Computed values

BaSe3 (P-421m) by GGA-PBEsol → volume 26.9 Å³ per atom [lab value: volume 28.15 Å³/atom (diffraction)]